| formula | space group | case | theory | result | measured |
|---|---|---|---|---|---|
| monoclinic GaSc₄InN₆ | C2/m, #12 | - | PET-OMAD-S (machine-learned potential) | lowest optical phonon at the zone centre (negative if imaginary) 112.5 cm⁻¹ | - |
| rhombohedral SnSi₇C₈ | R3m, #160 | -1.5% uniaxial strain along [0001] | DFT-PBE | energy relative to the unstrained cell 3.911 meV/atom; uniaxial stress, positive in tension -7.436 GPa | - |
| tetragonal Cs₂Sn₂Cl₃Br₃ | P4mm, #99 | - | PBE+D3 | theoretical band gap 0.8 eV | CsSnCl1.5Br1.5 (alloy, Pm-3m): band gap = 2.26 eV (diffuse reflectance) |
| tetragonal CoNi₄Si₁₀ | I4/m, #87 | -1% biaxial strain in the (001) plane | GFN1-xTB (tight binding) | energy relative to the unstrained cell 1.952 meV/atom; mean in-plane stress, positive in tension 1.051 GPa | - |
| WSiC2 | Cm | -0.5% uniaxial strain along [100] | DFT-PBEsol | volume 11 Å³ per atom | - |
| trigonal SiSn | P3m1, #156 | -2% biaxial strain in the (11-20) plane | GFN1-xTB (tight binding) | volume 27 Å³ per atom | - |
| tetragonal BaSrZrTiO₆ | P4/nmm, #129 | - | DFT (r2SCAN) | volume 13 Å³ per atom | - |
| orthorhombic MnAg₂Sn₂ | Imma, #74 | - | DFT-PBE | formation energy 0.2 eV per atom | - |